crystal, symmetry, case, functional, remark, result, lab value
Nb2CN, "P3m1, trigonal", -, GGA-PBEsol, -, density of states within about 0.2 eV of the Fermi level 0.686 states/eV per atom, -
Ga2Al4N3P3, "Cm, monoclinic", -, TPSS, doubtful: it includes the strain energy of another functional's geometry, formation energy -0.65 eV/atom, -
Ta2ZrSi3C6, "P3m1, trigonal", -, GGA-PBEsol, -, lowest optical phonon at the zone centre (negative if imaginary) 11.70 cm⁻¹, -
Ti2Mo, "I4/mmm, tetragonal", -, PET-OMat-S (machine-learned potential), -, volume 16.6 Å³/atom, -
CsLiPbF6, P312, -, r2SCAN+rVV10, -, mean electron effective mass 1.10 m_e, -
Ag2ZnPbTe4, I-4, -, N12, -, density of states within about 0.2 eV of the Fermi level 0.193 states/eV per atom, -
CaGeO3, "R-3, rhombohedral", -, TM, -, volume 11.7 Å³/atom, CaGeO3 (Pnma): volume 10.32 Å³/atom (diffraction)
ScZr2Al6, "P6/mmm, hexagonal", -, HSE06 hybrid DFT, -, density of states within about 0.2 eV of the Fermi level 0.299 states/eV per atom, -
NaGeP, "P63mc, hexagonal", -, PET-OMAD-S (machine-learned potential), -, volume 21.3 Å³/atom, -
Y2SnSe4, "C2/m, monoclinic", -, DFT-LDA, -, lowest optical phonon at the zone centre (negative if imaginary) 53.85 cm⁻¹, -
MgPbP2, "I-42d, tetragonal", -, r2SCAN meta-GGA, -, volume 26.4 Å³/atom, -
InAs, I4/m, -, DFT-LDA, doubtful: it includes the strain energy of another functional's geometry, formation energy 0.08 eV/atom, InAs (F-43m): formation enthalpy -58.6 kJ/mol (298 K)
NbAl, "C2/m, monoclinic", -, HSE06 hybrid DFT, -, calculated band gap 0.00 eV, -
Ba2AuAs, "R-3m, rhombohedral", -, PET-MAD-S 1.6+D3(BJ) (machine-learned potential), -, formation energy -1.11 eV/atom, -
La2CuAgPt4Zn4, "P2/m, monoclinic", -, GGA-PBEsol, -, formation energy -0.63 eV/atom, -
GaAl4As5, "Imm2, orthorhombic", -, DD-r2SCANH, -, calculated band gap 2.28 eV, -
Hf6N2O, "P-31m, trigonal", -, GGA-PBEsol, -, elastic constant C33 364.4 GPa; elastic constant C44 100.7 GPa; Poisson's ratio (Hill average) 0.251; longitudinal speed of sound in a polycrystal 5.022 km/s; transverse speed of sound in a polycrystal 2.895 km/s; elastic Debye temperature 386.6 K, -
Li2SrS2, "P-3m1, trigonal", -, GGA-PBEsol, -, formation energy -1.68 eV/atom, -
VRh, "Cmmm, orthorhombic", +1.5% biaxial strain in the (100) plane, HISS, without LO-TO splitting, highest zone-center phonon frequency 381 cm-1, -
chalcopyrite AgAlSe2, -, at 2 GPa, DFT-LDA, -, calculated band gap 1.09 eV, AgAlSe2 (I-42d) at ambient pressure: band gap 2.55 eV
In4NPSbAs, "I-4, tetragonal", -, LDA (VWN), -, calculated band gap 0.00 eV, -
Ag9Cu, "P4/mmm, tetragonal", -, HSE06 hybrid DFT, -, calculated band gap 0.00 eV, -
Sr6SnS8, Fm-3m, -, GGA-PBEsol, doubtful, mean electronic relative permittivity 4.889; long-wavelength refractive index (mean over directions) 2.211, -
TiTa3Si2, Fmm2, +1.5% biaxial strain in the (001) plane, HSEsol, -, volume 15.9 Å³/atom, -